DFT results

Calculations on CuFeS₂ [C2] with PET-OMat-S (machine-learned potential) yield an atomic volume of 17.7 Å³/atom. Experimentally, CuFeS2 (I-42d) has a volume of 18.22 Å³/atom (diffraction).

Calculations on LuAl₂Ga₂N₅ [R3m] with DFT-PBEsol yield an atomic volume of 11.9 Å³/atom.

With PET-MAD-S 1.6 (machine-learned potential), we obtain for Zr₂Cu₂GeSiSb₂ [P4̄m2] an atomic volume of 18.5 Å³/atom.

With HSE12s, we obtain for Ti₃NbMoAl₃ [P4mm] an atomic volume of 16.1 Å³/atom.